Calculated properties

Task: estimate the DFT (PBEsol) result for the W_Nb defect (next to 2 C and 4 N) in C1 N4 Nb2 Ti3 [No. 8] (substitution level 1/6).
Answer: electronic density of states near the Fermi level (within about 0.4 eV) 0.398 states/eV per atom

Q: What does r2SCANh give for Ge substituting for As (next to 4 Al) in InGa2Al2As5 [R3m] (20% Ge) (remark: doubtful)?
A: The total spin moment m_s of the cell is 0.000 μB and the maximum atom-resolved spin moment is 0.000 μB.

Q: What does DFT (PBEsol) give for c-sodium thiophosphate(001) surface (13.8 Å slab)?
A: The surface energy σ is 0.31 J/m².

Q: What does DFT-LDA give for Cu3 Zn1(11-20) surface [No. 166] (3.8 Å slab)?
A: The electronic density of states near the Fermi level (within about 0.2 eV) is 0.318 states/eV per atom.

Task: estimate the MACE-MPA-0+D3(BJ) (machine-learned potential) result for antifluorite lithium sulfide(111) surface (6.6 Å slab).
Answer: surface energy σ 0.64 J/m²

Task: estimate the PET-OMat-S (machine-learned potential) result for the Bi_Te defect in hafnium ditelluride [No. 164] (substitution level 1/18) (remark: doubtful: it includes the strain energy of another functional's geometry).
Answer: substitution energy E_sub 1.61 eV

Task: estimate the mBJ result for the Al_In[0] defect in Al2 In1 Sb3 [No. 8] (periodic cell with 30 atoms).
Answer: computed largest gap near E_F 1.467 eV and computed energy of the lowest unoccupied state relative to the highest occupied state 1.467 eV

Task: estimate the DFT (PBE) result for wurtzite beryllium oxide(11-20) surface [No. 186] (10.8 Å slab).
Answer: E_vac − E_CBM 0.30 eV
When BeO (P63mc) is measured, the electron affinity is 1.5 eV.

Q: What does HSE06@PBE give for Ba1 La2 O6 Zr1(001) surface [No. 14] (6.0 Å slab)?
A: The E_vac − E_CBM is 1.63 eV.

Task: estimate the r2SCAN meta-GGA result for the P_Ge defect in zincblende germanium carbide (substitution level 1/16) (remark: doubtful).
Answer: total spin moment m_s of the cell 0.309 μB and maximum atom-resolved spin moment 0.008 μB

Q: What does r2SCAN+D3(BJ) give for P substituting for Se (site 3 of 3) in TiSn2Se6 [P-3m1] (1 in 24) (remark: doubtful: the moment doesn't fit the electron count, so bands are partly filled on this k-mesh)?
A: The total spin moment m_s of the cell is 0.785 μB and the maximum atom-resolved spin moment is 0.205 μB.

Q: What does DFT (PBEsol) give for a film, in (11-20) orientation, of ordered TaAs₀.₅P₀.₅ (ca. 10 Å thick, outermost arsenic exchanged for silicon)?
A: The electronic density of states near the Fermi level (within about 0.2 eV) is 0.515 states/eV per atom.

Q: What does RPBE give for As1 Ga3 P2(010) surface [No. 44] (17.8 Å slab)?
A: The E_vac − E_CBM is 4.01 eV.

Task: estimate the HSE06 hybrid DFT result for the Br_Cl defect in Cl1 Cu3 S3 Te1 [No. 160] (substitution level 1/4).
Answer: computed largest gap near E_F 1.912 eV and computed energy of the lowest unoccupied state relative to the highest occupied state 1.912 eV

Q: What does DFT (PBEsol) give for a neutral Cd vacancy in ZnCdTe2 [I-42d] (32-atom cell)?
A: The computed largest gap near E_F is 0.972 eV and the computed energy of the lowest unoccupied state relative to the highest occupied state is 0.000 eV.

Q: What does r2SCAN meta-GGA give for Ca1 Cu1 O2 [No. 123]?
A: The cell length a is 3.833 Å and the c is 3.164 Å.
Experimentally, Ca1 Cu1 O2 (P4/mmm) has a = 3.85, c = 3.16 Å (tetragonal).

Q: What does DFT (PBEsol) give for cobalt antimony sulfide(001) surface [No. 198] (11.5 Å slab)?
A: The surface energy σ is 1.10 J/m².

Q: What does DFT (PBEsol) give for C5 Hf2 Nb1 Ti2 [No. 44]?
A: The cell length a is 3.151 Å, the b is 4.466 Å, the c is 15.74 Å, the volumetric mass density is 9.081 g/cm3, the average nearest-neighbor distance ⟨d_NN⟩ is 2.196 Å and the shortest interatomic distance is 2.155 Å.

Task: estimate the DFT (PBE) result for a sheet of NbS2.
Answer: work function 6.09 eV

Q: What does DFT (PBE) give for the (010) surface of Cu2SnS3 [Cc] (11.6 Å film)?
A: The surface energy σ is 0.39 J/m².

Q: What does r2SCAN meta-GGA give for the As_Ge defect in ordered Ge₀.₁₂₅Si₀.₈₇₅ [No. 38] (substitution level 1/4)?
A: The computed largest gap near E_F is 0.561 eV and the computed energy of the lowest unoccupied state relative to the highest occupied state is 0.000 eV.

Task: estimate the DFT (PBEsol) result for Au1 Cu1 Ti2 [No. 99].
Answer: computed band gap E_g 0.00 eV

Q: What does r2SCAN meta-GGA give for the Vac_Al[0] defect in alumotantite (aluminum tantalate) (periodic cell with 48 atoms)?
A: The total spin moment m_s of the cell is 3 μB and the maximum atom-resolved spin moment is 0.432 μB.

Q: What does GFN1-xTB (tight binding) give for the As_Se defect (site 4 of 4) in Nb1 S2 Se2 W1 [No. 6] (doped with 25% arsenic)?
A: The electronic density of states near the Fermi level (within about 0.4 eV) is 0.598 states/eV per atom.

Task: estimate the MEAM (force field) result for Co1 Fe2 Mn1 [No. 156].
Answer: bulk modulus B 176 GPa

Task: estimate the DFT (PBE) result for Fe4 Ni3(110) surface [No. 12] (3.9 Å slab).
Answer: electronic density of states near the Fermi level (within about 0.2 eV) 1.079 states/eV per atom, spin polarisation in the vicinity of the Fermi level -65.94 % and maximum atom-resolved spin moment 2.839 μB

Task: estimate the HSE03 result for a neutral Se vacancy in a sheet of WSe2 (36-atom cell) (remark: doubtful).
Answer: E_vac − E_VBM 5.44 eV

Q: What does DFT (PBE) give for F substituting for O (next to 1 Nb) in Ba2FeNbO6 [P4/mmm] (8.33% F)?
A: The cell length a is 4.024 Å, the c is 8.628 Å, the avg. dopant–NN distance is 2.211 Å and the change in average atomic volume is 2.117 %.

Q: What does PET-MAD-S 1.6 (machine-learned potential) give for LiInW2O6 [Fm-3m]?
A: The V/N is 12.1 Å3/atom.

Task: estimate the DFT (PBE) result for a neutral Ge vacancy (site 5 of 11) in Ge11Si [P1] (24-atom cell, Si-rich).
Answer: formation enthalpy 2.61 eV

Q: What does HSE06 hybrid DFT give for a film, in (001) orientation, of In1 N3 Sc2 (thickness ≈ 10 Å, indexed as {110} in the underlying cubic cell)?
A: The computed band gap E_g is 1.61 eV.

Q: What does DFT (PBEsol) give for L10 NiPt [No. 123]?
A: The electronic density of states near the Fermi level (within about 0.2 eV) is 1.531 states/eV per atom, the Fermi-surface average of v_F is 3.215 10⁵ m/s, the spin polarisation in the vicinity of the Fermi level is -40.91 % and the maximum atom-resolved spin moment is 0.644 μB.
In the lab, Ni0.5Pt0.5 (alloy, Fm-3m) shows an ordered moment of 0.28 μB (for Ni, magnetic diffuse neutron scattering).